Within DFT-HSE06, Ca3SiO (space group Imma) (+1% biaxial strain in the (001) plane) (remark: without LO-TO splitting) is found to have a highest phonon wavenumber at q = 0 (without LO–TO splitting) of 383 1/cm.
Within DFT-HSE06, Na2LiTl2Br5 (space group C2/m) is found to have a cell volume per atom of 30.6 Å^3/atom.
Within HISS, Ni3Al2Bi (space group P-6m2) is found to have a wavenumber of the lowest-lying optical phonon at the Brillouin zone centre (negative if imaginary) of 104.4 1/cm.
Within WC, LiYTe2 (space group I4_1/amd) (remark: without LO-TO splitting) is found to have a highest phonon wavenumber at q = 0 (without LO–TO splitting) of 193 1/cm.
MnNi3S4 (space group P-43m) was studied in DFT-r2SCAN, where its E_form equals -0.55 eV/atom.
KNa2Au3BiSb (space group R3m) was studied in DFT-HSE06, where its theoretical bandgap energy equals 0.44 eV.
PdCo8 (space group I4/mmm) was studied in DFT-HSE06 (remark: doubtful: the cell isn't fully relaxed), where its near-Fermi-level density of states (DOS, window half-width ≈ 0.2 eV) equals 0.249 states/eV per atom, its spin polarization near the Fermi level equals -19.74 % and its largest local magnetic moment (spin contribution) equals 2.131 μ_B.
Within PBEsol+U+SOC, CeRuAsO (space group P4/nmm) is found to have a magnetic moment per atom of 0.15 μ_B/atom.
Ge5C3 (space group Cm) was studied in GFN1-xTB (tight binding), where its bulk modulus equals 98 GPa.
Within rVV10, YHgNS (space group R-3m) (remark: doubtful: the cell is unstable against strain in DFT) is found to have a C11 of 62.80 GPa, a C12 of 8.06 GPa, a C13 of 29.61 GPa, a C33 of 57.62 GPa and a C44 of -22.34 GPa.
TaPd2 (space group I4/mmm) was studied in TM, where its cell volume per atom equals 15.7 Å^3/atom. When TaPd2 (Immm) is measured, the volume is 15.36 Å³/atom (diffraction).
alpha-plumbous oxide was studied in DD-PBE0, where its theoretical bandgap energy equals 1.99 eV. As measured, it has a band gap of 1.96 eV (α, direct).
Within MACE-MPA-0+D3(BJ) (machine-learned potential), cadmium orthogermanate (space group C2/m) is found to have an E_form of -1.43 eV/atom.
Ta5Cr (space group C2/m) was studied in DFT-HSE06 (remark: without LO-TO splitting), where its highest phonon wavenumber at q = 0 (without LO–TO splitting) equals 263 1/cm.
Pb3Ga3Ge2SbO14 (space group P321) was studied in DFT-r2SCAN, where its wavenumber of the lowest-lying optical phonon at the Brillouin zone centre (negative if imaginary) equals 11.72 1/cm.
Within PET-OMAD-S (machine-learned potential), ZnPbSn2P3Sb (space group P1) is found to have a cell volume per atom of 26.7 Å^3/atom.
HfZr2NbN4 (space group Pmmm) was studied in DFT-PBEsol, where its Debye characteristic temperature from elastic data equals 621.7 K.
Within PBEsol+D3(BJ), RbNaZnS2 (space group C2/c) (remark: doubtful: it includes the strain energy of another functional's geometry) is found to have an E_form of -1.11 eV/atom.
Within r²SCAN+rVV10, MnCdZnO3 (space group P-3m1) (remark: not the ground state) is found to have a cell volume per atom of 11.1 Å^3/atom.
ScSi2NbO8 (space group I-4m2) was studied in PET-OMat-S (machine-learned potential) (remark: without LO-TO splitting), where its highest phonon wavenumber at q = 0 (without LO–TO splitting) equals 998 1/cm.
ZnCdHgAsI3 (space group Pm) was studied in BEEF-vdW, where its E_form equals -0.49 eV/atom.
BaAuInGe2 (space group I4mm) was studied in DFT-PBEsol, where its in-plane ρλ product equals 13.88 10⁻¹⁶ Ω m², its ρλ along the c-axis equals 25.35 10⁻¹⁶ Ω m², its Poisson's ratio ν_H in the Hill approximation equals 0.312, its aggregate compressional wave velocity V_P equals 3.544 km s⁻¹, its speed of sound (shear waves, polycrystal) equals 1.851 km s⁻¹ and its Debye characteristic temperature from elastic data equals 214.0 K.
Within DFT (LDA), PdRh2Ga3 (space group P4/mmm) is found to have an E_form of -0.68 eV/atom.
MgTiCuZn (space group F-43m) was studied in DFT (LDA), where its cell volume per atom equals 14.4 Å^3/atom.
Sr2MgSe3 (space group Immm) was studied in TASK, where its direction-averaged hole mass m_h (harmonic mean) equals 0.555 m₀ and its median optical excitation energy equals 7.815 eV.
stannite Ag2ZnSiS4 was studied in HISS, where its theoretical smallest direct gap equals 3.019 eV. As measured, Ag2ZnSiS4 (Pc) has an optical gap of 3.28 eV.
Within DFT-r2SCAN, Hf2BSe (space group R3m) (using the Hf2CSe cell parameters) is found to have a ρ_ph(300 K) in the ab plane of 22.63 μΩ·cm, a phonon-induced electrical resistivity in the c direction at 300 K of 68.93 μΩ·cm, a λ_ep of 0.385 and an electron mean free path at 300 K of 5.741 nm.
Li2HgSiSe4 (space group I-42m) was studied in DFT-r2SCAN, where its electron band mass equals 0.19 m₀.
Ti5CN4 (space group P-6m2) was studied in TM, where its theoretical bandgap energy equals 0.00 eV.
Within DFT-HSE06, Ti3IrRhIn3 (space group P-6) is found to have a theoretical bandgap energy of 0.00 eV.
Within r²SCAN+SOC, Al2B2AsP3 (space group Pm) is found to have a theoretical bandgap energy of 0.95 eV.
FeO (space group Cmcm) was studied in SCAN+rVV10, where its near-Fermi-level density of states (DOS, window half-width ≈ 0.4 eV) equals 0.585 states/eV per atom and its largest local magnetic moment (spin contribution) equals 3.515 μ_B. As measured, FeO (Fm-3m) has an ordered moment of 4.03 μB (for Fe, for the composition Fe₀.₉₉O, at 8 K, by neutron diffraction, on a powder).